DFT results

compound & symmetry & method & result & experimental value \\
\hline
YCo$_{2}$BSi & I4mm & SevenNet-l3i5 (machine-learned potential) & single-crystal elastic constant C44 72.37 GPa; Poisson's ratio from the Hill-averaged bulk and shear moduli 0.286; longitudinal wave speed c$_{L}$ in a polycrystal 5.982 km/s; transverse sound velocity v$_{t}$ of the polycrystalline aggregate 3.274 km/s; Debye characteristic temperature from elastic data 460.2 K & - \\
V2AlC & R-3m & PET-OMAD-S (machine-learned potential) & single-crystal elastic constant C44 52.68 GPa; Poisson's ratio from the Hill-averaged bulk and shear moduli 0.301; longitudinal wave speed c$_{L}$ in a polycrystal 7.249 km/s; transverse sound velocity v$_{t}$ of the polycrystalline aggregate 3.867 km/s; Debye characteristic temperature from elastic data 565.0 K & V2AlC (211 MAX phase, P63/mmc): Poisson's ratio = 0.2, transverse speed of sound = 4913 m/s, Debye temperature = 658 K (calorimetric); V2AlC (P63/mmc): longitudinal speed of sound = 7.989 km/s (polycrystal, ultrasonic speeds of sound) \\
BSiPN$_{4}$ & R3 & PET-MAD-S 1.6+D3(BJ) (machine-learned potential) & single-crystal elastic constant C44 40.12 GPa; Poisson's ratio from the Hill-averaged bulk and shear moduli 0.310; longitudinal wave speed c$_{L}$ in a polycrystal 11.42 km/s; transverse sound velocity v$_{t}$ of the polycrystalline aggregate 5.992 km/s; Debye characteristic temperature from elastic data 880.1 K & - \\
Sc$_{2}$In$_{2}$AlN$_{5}$ & R$\bar{3}$m & MACE-MPA-0 (machine-learned potential) & single-crystal elastic constant C44 100.9 GPa; Poisson's ratio from the Hill-averaged bulk and shear moduli 0.264; longitudinal wave speed c$_{L}$ in a polycrystal 7.575 km/s; transverse sound velocity v$_{t}$ of the polycrystalline aggregate 4.287 km/s; Debye characteristic temperature from elastic data 629.7 K & - \\
AlBAsSb & R3m & PET-OMAD-S (machine-learned potential) & single-crystal elastic constant C44 34.17 GPa; Poisson's ratio from the Hill-averaged bulk and shear moduli 0.328; empirically estimated Vickers hardness 3.511 GPa; longitudinal wave speed c$_{L}$ in a polycrystal 4.356 km/s; transverse sound velocity v$_{t}$ of the polycrystalline aggregate 2.205 km/s; Debye characteristic temperature from elastic data 269.5 K & - \\
V6TaMo & P4/mmm & PET-OMAD-S (machine-learned potential) & single-crystal elastic constant C44 10.75 GPa; Poisson's ratio from the Hill-averaged bulk and shear moduli 0.445; longitudinal wave speed c$_{L}$ in a polycrystal 4.795 km/s; transverse sound velocity v$_{t}$ of the polycrystalline aggregate 1.511 km/s; Debye characteristic temperature from elastic data 213.5 K & - \\
LiLuTe$_{2}$ & P3m1 & PET-OMat-S (machine-learned potential) & single-crystal elastic constant C44 2.41 GPa; Poisson's ratio from the Hill-averaged bulk and shear moduli 0.365 & - \\
SrAl2Ge2O8 & P-3 & DFT-PBEsol & single-crystal elastic constant C44 28.35 GPa; Poisson's ratio from the Hill-averaged bulk and shear moduli 0.325; longitudinal wave speed c$_{L}$ in a polycrystal 6.097 km/s; transverse sound velocity v$_{t}$ of the polycrystalline aggregate 3.103 km/s; Debye characteristic temperature from elastic data 423.5 K & - \\
BaMoBiO6 & P312 & SevenNet-l3i5 (machine-learned potential) & single-crystal elastic constant C44 23.29 GPa; Poisson's ratio from the Hill-averaged bulk and shear moduli 0.342; longitudinal wave speed c$_{L}$ in a polycrystal 4.152 km/s; transverse sound velocity v$_{t}$ of the polycrystalline aggregate 2.034 km/s; Debye characteristic temperature from elastic data 261.5 K & - \\
HfNb3Se6 & R-3 & MACE-MPA-0 (machine-learned potential) & single-crystal elastic constant C44 32.13 GPa; Poisson's ratio from the Hill-averaged bulk and shear moduli 0.258; longitudinal wave speed c$_{L}$ in a polycrystal 3.564 km/s; transverse sound velocity v$_{t}$ of the polycrystalline aggregate 2.034 km/s; Debye characteristic temperature from elastic data 231.8 K & - \\
Lu$_{3}$AsS$_{2}$ & P$\bar{3}$m1 & PET-OMat-S (machine-learned potential) & single-crystal elastic constant C44 75.39 GPa; Poisson's ratio from the Hill-averaged bulk and shear moduli 0.279; longitudinal wave speed c$_{L}$ in a polycrystal 4.241 km/s; transverse sound velocity v$_{t}$ of the polycrystalline aggregate 2.348 km/s; Debye characteristic temperature from elastic data 283.6 K & - \\
CdSc$_{3}$Ag$_{2}$ & P4/mmm & PET-MAD-S 1.6 (machine-learned potential) & single-crystal elastic constant C44 50.30 GPa; Poisson's ratio from the Hill-averaged bulk and shear moduli 0.292; longitudinal wave speed c$_{L}$ in a polycrystal 4.457 km/s; transverse sound velocity v$_{t}$ of the polycrystalline aggregate 2.415 km/s; Debye characteristic temperature from elastic data 292.6 K & - \\
TaNbAu & P4/nmm & PET-MAD-S 1.6 (machine-learned potential) & single-crystal elastic constant C44 57.22 GPa; Poisson's ratio from the Hill-averaged bulk and shear moduli 0.361; longitudinal wave speed c$_{L}$ in a polycrystal 3.852 km/s; transverse sound velocity v$_{t}$ of the polycrystalline aggregate 1.794 km/s; Debye characteristic temperature from elastic data 230.5 K & - \\
Ag$_{2}$Pt$_{5}$Cu & I4/mmm & DFT-PBEsol & single-crystal elastic constant C44 92.73 GPa; Poisson's ratio from the Hill-averaged bulk and shear moduli 0.353; longitudinal wave speed c$_{L}$ in a polycrystal 4.305 km/s; transverse sound velocity v$_{t}$ of the polycrystalline aggregate 2.054 km/s; Debye characteristic temperature from elastic data 279.1 K & - \\
AuInSn$_{2}$ & P4/mmm & DFT-PBEsol & single-crystal elastic constant C44 16.46 GPa; Poisson's ratio from the Hill-averaged bulk and shear moduli 0.413; longitudinal wave speed c$_{L}$ in a polycrystal 2.716 km/s; transverse sound velocity v$_{t}$ of the polycrystalline aggregate 1.043 km/s; Debye characteristic temperature from elastic data 122.7 K & - \\
NbRu$_{2}$Cu & Fm$\bar{3}$m & DFT-HSE06 & single-crystal elastic constant C44 105.9 GPa; Poisson's ratio from the Hill-averaged bulk and shear moduli 0.357 & - \\
HfPdIn & P6$_{3}$/mmc & MACE-MPA-0 (machine-learned potential) & single-crystal elastic constant C44 38.21 GPa; Poisson's ratio from the Hill-averaged bulk and shear moduli 0.342; longitudinal wave speed c$_{L}$ in a polycrystal 4.063 km/s; transverse sound velocity v$_{t}$ of the polycrystalline aggregate 1.992 km/s; Debye characteristic temperature from elastic data 249.4 K & - \\
PtAl$_{4}$ & R$\bar{3}$m & PET-OMat-S (machine-learned potential) & single-crystal elastic constant C44 34.65 GPa; Poisson's ratio from the Hill-averaged bulk and shear moduli 0.394; longitudinal wave speed c$_{L}$ in a polycrystal 4.464 km/s; transverse sound velocity v$_{t}$ of the polycrystalline aggregate 1.867 km/s; Debye characteristic temperature from elastic data 249.1 K & - \\
W$_{3}$Mo$_{3}$Al$_{2}$ & P$\bar{4}$m2 & PET-OMat-S (machine-learned potential) & single-crystal elastic constant C44 120.6 GPa; Poisson's ratio from the Hill-averaged bulk and shear moduli 0.390; longitudinal wave speed c$_{L}$ in a polycrystal 4.989 km/s; transverse sound velocity v$_{t}$ of the polycrystalline aggregate 2.122 km/s; Debye characteristic temperature from elastic data 285.9 K & - \\
Hf2CrN & R-3m & PET-OMat-S (machine-learned potential) & single-crystal elastic constant C44 47.04 GPa; Poisson's ratio from the Hill-averaged bulk and shear moduli 0.274; longitudinal wave speed c$_{L}$ in a polycrystal 4.239 km/s; transverse sound velocity v$_{t}$ of the polycrystalline aggregate 2.365 km/s; Debye characteristic temperature from elastic data 315.1 K & - \\
Ba$_{3}$Hf$_{2}$PbO$_{9}$ & P$\bar{3}$m1 & SevenNet-l3i5 (machine-learned potential) & single-crystal elastic constant C44 82.48 GPa; Poisson's ratio from the Hill-averaged bulk and shear moduli 0.259; longitudinal wave speed c$_{L}$ in a polycrystal 5.552 km/s; transverse sound velocity v$_{t}$ of the polycrystalline aggregate 3.167 km/s; Debye characteristic temperature from elastic data 422.1 K & - \\
SrLa$_{2}$AlC & P4/mmm & MACE-MPA-0 (machine-learned potential) & single-crystal elastic constant C44 30.38 GPa; Poisson's ratio from the Hill-averaged bulk and shear moduli 0.250; longitudinal wave speed c$_{L}$ in a polycrystal 4.323 km/s; transverse sound velocity v$_{t}$ of the polycrystalline aggregate 2.497 km/s; Debye characteristic temperature from elastic data 272.3 K & - \\
YNi$_{2}$Ga$_{4}$ & I4/mmm & SevenNet-l3i5 (machine-learned potential) & single-crystal elastic constant C44 11.18 GPa; Poisson's ratio from the Hill-averaged bulk and shear moduli 0.395; longitudinal wave speed c$_{L}$ in a polycrystal 4.098 km/s; transverse sound velocity v$_{t}$ of the polycrystalline aggregate 1.708 km/s; Debye characteristic temperature from elastic data 230.6 K & - \\
CdHgZn$_{6}$Se$_{8}$ & P3m1 & Stillinger-Weber (force field) & single-crystal elastic constant C44 22.72 GPa; Poisson's ratio from the Hill-averaged bulk and shear moduli 0.308; longitudinal wave speed c$_{L}$ in a polycrystal 4.129 km/s; transverse sound velocity v$_{t}$ of the polycrystalline aggregate 2.176 km/s; Debye characteristic temperature from elastic data 251.3 K & - \\
BeZnSi2Bi4 & I-4 & PET-MAD-S 1.6 (machine-learned potential) & single-crystal elastic constant C44 33.12 GPa; Poisson's ratio from the Hill-averaged bulk and shear moduli 0.265; longitudinal wave speed c$_{L}$ in a polycrystal 3.412 km/s; transverse sound velocity v$_{t}$ of the polycrystalline aggregate 1.929 km/s; Debye characteristic temperature from elastic data 207.8 K & - \\
InB$_{3}$N$_{4}$ & P$\bar{4}$3m & GFN1-xTB (tight binding) & single-crystal elastic constant C44 142.6 GPa; Poisson's ratio from the Hill-averaged bulk and shear moduli 0.287; empirically estimated Vickers hardness 18.66 GPa; longitudinal wave speed c$_{L}$ in a polycrystal 8.971 km/s; transverse sound velocity v$_{t}$ of the polycrystalline aggregate 4.901 km/s; Debye characteristic temperature from elastic data 806.9 K & - \\
Y$_{2}$VIr$_{3}$ & R$\bar{3}$m & PET-OMat-S (machine-learned potential) & single-crystal elastic constant C44 52.41 GPa; Poisson's ratio from the Hill-averaged bulk and shear moduli 0.309; longitudinal wave speed c$_{L}$ in a polycrystal 4.626 km/s; transverse sound velocity v$_{t}$ of the polycrystalline aggregate 2.430 km/s; Debye characteristic temperature from elastic data 308.9 K & - \\
Ni$_{2}$CuIn & P4/mmm & PET-OMAD-S (machine-learned potential) & single-crystal elastic constant C44 93.05 GPa; Poisson's ratio from the Hill-averaged bulk and shear moduli 0.323; longitudinal wave speed c$_{L}$ in a polycrystal 4.997 km/s; transverse sound velocity v$_{t}$ of the polycrystalline aggregate 2.556 km/s; Debye characteristic temperature from elastic data 364.7 K & - \\
NiNbAl$_{2}$ & P4/mmm & PET-OMAD-S (machine-learned potential) & single-crystal elastic constant C44 96.85 GPa; Poisson's ratio from the Hill-averaged bulk and shear moduli 0.283; longitudinal wave speed c$_{L}$ in a polycrystal 6.581 km/s; transverse sound velocity v$_{t}$ of the polycrystalline aggregate 3.621 km/s; Debye characteristic temperature from elastic data 495.4 K & - \\
LiBaScP2 & I-4m2 & MACE-MPA-0 (machine-learned potential) & single-crystal elastic constant C44 16.50 GPa; Poisson's ratio from the Hill-averaged bulk and shear moduli 0.289; longitudinal wave speed c$_{L}$ in a polycrystal 4.801 km/s; transverse sound velocity v$_{t}$ of the polycrystalline aggregate 2.616 km/s; Debye characteristic temperature from elastic data 303.5 K & - \\
SrInP & P3m1 & PET-OMAD-S (machine-learned potential) & single-crystal elastic constant C44 31.63 GPa; Poisson's ratio from the Hill-averaged bulk and shear moduli 0.218; longitudinal wave speed c$_{L}$ in a polycrystal 4.087 km/s; transverse sound velocity v$_{t}$ of the polycrystalline aggregate 2.453 km/s; Debye characteristic temperature from elastic data 267.9 K & - \\
Ti2Nb3 & R-3m & SevenNet-0 (machine-learned potential) & single-crystal elastic constant C44 11.62 GPa; Poisson's ratio from the Hill-averaged bulk and shear moduli 0.466; longitudinal wave speed c$_{L}$ in a polycrystal 4.712 km/s; transverse sound velocity v$_{t}$ of the polycrystalline aggregate 1.182 km/s; Debye characteristic temperature from elastic data 153.8 K & - \\